CeRuSbO (P4/nmm); MS1; cell volume per atom 19.2 Å³ per atom
hexagonal dysprosium oxide; r²SCAN; cell volume per atom 13.6 Å³ per atom [observed: Dy2O3 (Ia-3): volume = 15.01 Å³/atom (diffraction)]
VNi3Se4 (P-42m); GGA-PBEsol; cell volume per atom 18.2 Å³ per atom
Ba2Pd4Zn3Ga (P-4m2); r²SCAN; cell volume per atom 21.1 Å³ per atom
Ta6CrMo5 (Immm), under biaxial strain of +3% in the (010) plane; HSE; cell volume per atom 16.8 Å³ per atom
Ti4AuAl3 (P4/mmm); r²SCAN; cell volume per atom 16.2 Å³ per atom
Cs2BaCd2Se4 (C2/m); HSE; cell volume per atom 36.2 Å³ per atom
InAl4N2P3 (R3m), under biaxial strain of -1% in the (0001) plane; HSE; cell volume per atom 16.9 Å³ per atom
Zr6IrBiSb (P-62c); GGA-PBEsol; cell volume per atom 21.6 Å³ per atom
linzhiite (iron disilicide); r²SCAN; cell volume per atom 12.2 Å³ per atom [observed: volume = 12.88 Å³/atom (diffraction)]
TaRh4Al5 (P4/mmm); PET-OMAD-S (machine-learned potential); cell volume per atom 13.7 Å³ per atom
Cd2BiPO6 (Cmc2_1); MACE-MPA-0 (machine-learned potential); cell volume per atom 14.0 Å³ per atom
V5Ir (Cmmm), at 8 GPa; rVV10; cell volume per atom 13.2 Å³ per atom
ordered Cd0.5Mg0.5Se (Cmc2_1); HSE; cell volume per atom 25.8 Å³ per atom
YF3 (yttrium fluoride) (Pmmn); SevenNet-l3i5 (machine-learned potential); cell volume per atom 12.2 Å³ per atom [observed: YF3 (Pnma): volume = 11.96 Å³/atom (diffraction)]
PtAg3 (Pm-3m), at 8 GPa; EAM (force field); cell volume per atom 15.2 Å³ per atom
ZrTiGeSi3 (C2), +1.2% [001] uniaxial strain; DFT-LDA; cell volume per atom 15.3 Å³ per atom
CaMg2CrSe4 (Fmmm); GGA-PBEsol (remark: not the ground state; doubtful: it relaxed to a cell whose proportions differ from the given one's by over 8%); cell volume per atom 21.0 Å³ per atom
Ni4AuIn (C2/m); BEEF-vdW; cell volume per atom 13.8 Å³ per atom
LiScPb2O6 (P-31m); GGA-PBEsol; cell volume per atom 12.6 Å³ per atom
Sc3CoAg2 (P4/mmm), +0.75% biaxial strain in the (001) plane; PET-OMat-S (machine-learned potential); cell volume per atom 18.7 Å³ per atom
NaAlTiSe4 (I-4); GGA-PBEsol; cell volume per atom 28.2 Å³ per atom
Co4Ga3Al (R-3m), at 3 GPa; r²SCAN; cell volume per atom 11.3 Å³ per atom
IrWO4 (I41md); SevenNet-0 (machine-learned potential); cell volume per atom 11.6 Å³ per atom
In7Te10 (R32); SevenNet-l3i5 (machine-learned potential); cell volume per atom 39.7 Å³ per atom [observed: volume = 35.52 Å³/atom (diffraction)]
In3Ga2P4As (I-4m2); GGA-PBEsol; cell volume per atom 23.7 Å³ per atom
Ga4AlN2P3 (R3m); DFT-LDA; cell volume per atom 16.1 Å³ per atom
PbHg4Se5 (I-4m2); r²SCAN; cell volume per atom 31.5 Å³ per atom
B1 lead sulfide, under biaxial strain of +0.5% in the (110) plane; AM05; cell volume per atom 26.6 Å³ per atom [observed: unstrained PbS (Fm-3m): volume = 25.86 Å³/atom (120 K, diffraction)]
YScGaN3 (Imm2); PET-OMat-S (machine-learned potential); cell volume per atom 12.2 Å³ per atom
Pd5AuBi4 (Immm), at 2 GPa; r²SCAN; cell volume per atom 20.9 Å³ per atom
C14H20AgF12N2O2 (P2/c); r2SCAN+D4; cell volume per atom 9.7 Å³ per atom